DFT results

- CaZrN₂ in #166, under biaxial strain of +1% in the (0001) plane: HSE06 calculated smallest direct gap 2.173 eV
- AcAg₂BS₄ in #23, uniaxial [100] strain of -1.2%: HSE06 calculated smallest direct gap 1.540 eV
- wurtzite CdS in #186, uniaxial [0001] strain of -2%: HSE06 calculated smallest direct gap 2.243 eV; vs experimental value: unstrained CdS (wurtzite, P63mc): band gap = 2.42 eV (at Γ)
- Mg₃N₂ in #167, uniaxial strain ∥ [0001]: +1%, transverse dimensions constant: LDA calculated smallest direct gap 1.341 eV; vs experimental value: unstrained Mg3N2 (Ia-3): band gap = 2.8 eV
- K₄H₃F in #139: HISS calculated smallest direct gap 5.297 eV
- AuAlSe₂ in #166: MS-PBEl calculated smallest direct gap 2.013 eV
- K₂PtSb₂ in #63: HSE06 calculated smallest direct gap 1.116 eV
- Mg₂Zn₄TeSSe₄ in #12: HISS (remark: doubtful) calculated smallest direct gap 0.548 eV